First-principles data

Formula	Symmetry	measured	Method	Remark	ΔE$_f$ [eV atom⁻¹]
CuTlSe$_2$	P$\bar{4}$m2, #115	CuTlSe2 (I-42d): formation enthalpy = -97.91 kJ/mol (298 K, EMF with Cu4RbCl3I2 solid electrolyte)	GGA-PBEsol	-	-0.20
Cu$_2$Ni$_2$AgAuIn$_4$	Cm, #8	-	optB88-vdW	doubtful: it includes the strain energy of another functional's geometry	-0.06
PbGeSi$_6$	Amm2, #38	-	GGA-PBEsol	-	0.18
Mg$_2$Zn$_4$S$_3$Se$_3$	P2/m, #10	-	SevenNet-0 (machine-learned potential)	-	-0.71
Li$_5$PS	P4/mmm, #123	-	SCAN	-	-1.07
VMoSi4C6	P3m1	-	GGA-PBEsol	-	0.05
Ti3In	P4/mmm	-	PET-OMat-S (machine-learned potential)	-	-0.10
SrPbTi2O6	Pmm2	-	HSE06 hybrid DFT	-	-2.87
Ni3PdSi8	Pm-3m	-	HSE06 hybrid DFT	doubtful: it includes the strain energy of another functional's geometry	-0.30
RhGeO4	Cmmm	-	GGA-PBEsol	-	-1.25
IrRhCuSi	F-43m	-	r2SCAN+SOC	-	-0.46
Rb2SnCl4Br2	I4/mmm	-	AM05	doubtful: it includes the strain energy of another functional's geometry	-1.40
NaGaTe2	P-3m1	-	HSE06 hybrid DFT	doubtful: it includes the strain energy of another functional's geometry	-0.54
AgAuTlBiCl$_6$	R3, #146	-	GGA-PBEsol	-	-0.68
ordered Ta$_{0.5}$Nb$_{1.5}$CAs	P3m1, #156	-	HSE06 hybrid DFT	-	-0.80
MgGa2SiO6	I4/m	-	SevenNet-0 (machine-learned potential)	-	-1.86